Simulation summary

Within PBEsol, Au2In6Sn (P-3m1) (P-3m1 order with 33% unlike pairs) (remark: doubtful) is found to have a near-Fermi-level density of states (DOS, window half-width ≈ 0.4 eV) of 0.337 states/eV per atom.
Within rev-vdW-DF2, a sheet of GeSb2Se4 (+3.6% biaxial strain in its plane) is found to have an avg. NN distance r<sub>NN</sub> of 2.818 Å, a geometric thickness (center to center of the outermost atoms) of 10.15 Å, a minimum distance from Se to its nearest neighbors of 2.682 Å and a longest Se bond length in the first coordination shell of 3.033 Å.
Within MACE-MPA-0 (machine-learned potential), Ti4InAlP2 (P-6m2) is found to have a heat of formation of -0.7 eV per atom.
Within GW (G0W0 from PBEsol), trigonal MgZn<sub>2</sub>O<sub>3</sub> (P3m1, trigonal) is found to have a theoretical VBM–CBM gap of 2.8 eV. When MgZn2O3 (alloy, P63mc) is measured, the band gap is 3.99 eV (film, optical transmission).
hexagonal LaRu<sub>3</sub>Si<sub>2</sub> (P6/mmm, hexagonal) (-0.8% biaxial strain in the (0001) plane) was studied in PBE, where its near-Fermi-level density of states (DOS, window half-width ≈ 0.2 eV) equals 1.021 states/eV per atom, its strain energy per atom equals 1.579 meV per atom and its direction-averaged in-plane stress σ<sub>ip</sub> (positive for tension) equals -1.753 GPa.
Within PBE, orthorhombic Li<sub>2</sub>BiSbS<sub>4</sub> (Pmma, orthorhombic) is found to have a volume per atom of 21 A^3/atom.
Within r2SCAN, trigonal NaLiTe<sub>2</sub> (P3m1, trigonal) is found to have a volume per atom of 29 A^3/atom.
Within PBE, monoclinic Ni<sub>3</sub>Sn<sub>2</sub>Sb<sub>2</sub> (C2/m, monoclinic) (-1% biaxial strain in the (001) plane) is found to have a longest Sn bond length in the first coordination shell of 2.958 Å and a perpendicular strain ε<sub>⊥</sub> along the (001) normal of 0.993 %.